mBEEF gives rock-salt strontium monoxide (uniaxially strained by +0.75% along [001]) an atomic volume of 17.6 Å^3/atom. When unstrained SrO (Fm-3m) is measured, the volume is 17.18 Å³/atom (diffraction). AM05 gives Zn5S2Se2Te in R3m a calculated electronic band gap of 0.32 eV. DFT (r2SCAN) gives gallium sesquioxide in R3m (remark: without LO-TO splitting) a top zone-centre optical mode of 720 cm^-1. Experimentally, Ga2O3 (β, C2/m) has a highest zone-centre phonon of 766.7 cm⁻¹ (298 K, Ag(10), highest Raman-active mode). hybrid DFT (HSE06) gives Ba2MgS2Br2 in I4/mmm (-2% biaxial strain in the (100) plane) a calculated smallest valence-to-conduction band gap at the same k-point of 3.755 eV. DFT (r2SCAN) predicts that TaCoGe in P4/nmm (uniaxially strained by +0.75% along [001]) (remark: without LO-TO splitting) has a top zone-centre optical mode of 324 cm^-1. PET-MAD-S 1.6 (machine-learned potential) gives HfTi5N6 in P-6m2 an elastic stiffness c44 of 147.1 GPa, a Poisson's ratio (Voigt–Reuss–Hill average) of 0.204, a polycrystalline longitudinal sound velocity of 8.446 km/s, a transverse sound velocity v_t of the polycrystalline aggregate of 5.148 km/s and a Debye temperature derived from elastic moduli of 790.4 K. DFT-PBEsol gives Ga2AlAsSb2 in I-4m2 an atomic volume of 21.3 Å^3/atom. optB88-vdW gives Pb5Si2C in Cmm2 (remark: without LO-TO splitting) a top zone-centre optical mode of 929 cm^-1. PET-OMat-S+D3(BJ) (machine-learned potential) gives K2Li2HfTe4 in C222 a formation energy of -0.98 eV per atom. HSE12 gives Ni2Ga2Al in P-3m1 a DOS within ~0.2 eV of E_F of 0.194 states/eV per atom. hybrid DFT (HSE06) predicts that Tl2ZrBr5I in I4mm has a calculated electronic band gap of 3.25 eV. DD-RSH-CAM gives Cu2ZnI4 in I-42m a calculated electronic band gap of 4.17 eV. In experiments on Cu2ZnI4 (I-42m), the band gap is 3.1 eV (film, optical absorption). DFT (r2SCAN) predicts that CuIr2 in P-3m1 has a bulk resistivity × MFP, basal plane of 5.939 10⁻¹⁶ Ω m² and a ρλ product along [001] of 6.308 10⁻¹⁶ Ω m². SevenNet-l3i5 (machine-learned potential) gives Ga7P3Bi3Sb in R3m a G_H of 19.27 GPa, a Young's modulus E in the Hill approximation of 51.11 GPa, an elastic stiffness c11 of 71.77 GPa, an elastic stiffness c12 of 35.58 GPa, an elastic stiffness c13 of 34.82 GPa and an elastic stiffness c33 of 88.86 GPa. PET-MAD-S 1.6 (machine-learned potential) predicts that LiMg2AlSe4 in I-4 has a bulk modulus B of 44 GPa. r2SCAN+rVV10 gives strontium tin oxide in C2/m a formation energy of -2.43 eV per atom. DFT-PBEsol gives Na2V2Br5Cl in Amm2 (remark: not the ground state) a calculated electronic band gap of 0.00 eV. DFT-PBEsol gives Cd4SSe2Te in R3m an atomic volume of 22.7 Å^3/atom. DFT (r2SCAN) predicts that Mg3ZnO2S2 in Pmm2 has an electron effective mass m* of 0.31 m_0. hybrid DFT (HSE06) predicts that Ga5AlAs2Sb4 in P3m1 has a Debye temperature derived from elastic moduli of 292.9 K. DFT (r2SCAN) gives PdZnIn4 in P4/mmm a DOS within ~0.2 eV of E_F of 0.353 states/eV per atom, an orientationally averaged unscreened plasma frequency of 7.260 eV, a basal-plane Drude plasma energy ħω_p of 7.311 eV, an unscreened plasma frequency along c of 7.158 eV, a ρ × λ (directional average) of 11.24 10⁻¹⁶ Ω m² and a bulk resistivity × MFP, basal plane of 11.10 10⁻¹⁶ Ω m². r2SCAN+SOC gives NbPt3S8 in P-3m1 (remark: doubtful: it includes the strain energy of another functional's geometry) a formation energy of -0.55 eV per atom. DFT (r2SCAN) predicts that ordered AlP0.8As0.2 in I-4m2 (remark: doubtful) has an electron effective mass m* of 0.34 m_0. rev-vdW-DF2 predicts that CsCl-type ruthenium monoaluminide (uniaxially strained by -1.5% along [111]) has a calculated electronic band gap of 0.00 eV. As measured, unstrained RuAl (Pm-3m) has a band gap of 0 eV (metallic, no gap). DFT (LDA) gives BaSrAsI in R3m an electron effective mass m* of 0.39 m_0. DFT-PBEsol gives Ti2ZnSi in P4/mmm a bulk modulus B of 131 GPa. DFT (r2SCAN) gives Cd2HgBeS4 in Pmm2 an atomic volume of 22.2 Å^3/atom. SCAN predicts that KIrS2 in R3m has an atomic volume of 19.9 Å^3/atom. hybrid DFT (HSE06) gives TaRhCu2 in I-4m2 a calculated electronic band gap of 0.00 eV. DFT-PBEsol gives Ac4AsPH4Br2 in C2/m a G_H of 38.57 GPa, a Young's modulus E in the Hill approximation of 94.05 GPa, a highest zone-center phonon frequency of the computed cell of 1016 cm^-1, a formation energy referenced to the P-3m1 phases of Ac2PH2Br and Ac2AsH2Br of 1.349 meV atom⁻¹, a Poisson's ratio (Voigt–Reuss–Hill average) of 0.219 and a polycrystalline longitudinal sound velocity of 3.779 km/s. r2SCAN+SOC gives SrCu4Sb2 in R-3m an atomic volume of 19.4 Å^3/atom. DFT-PBEsol gives AlB3Sb2As2 in Cm a formation energy referenced to the Cm phases of AlB3As4 and AlB3Sb4 of 77.57 meV atom⁻¹.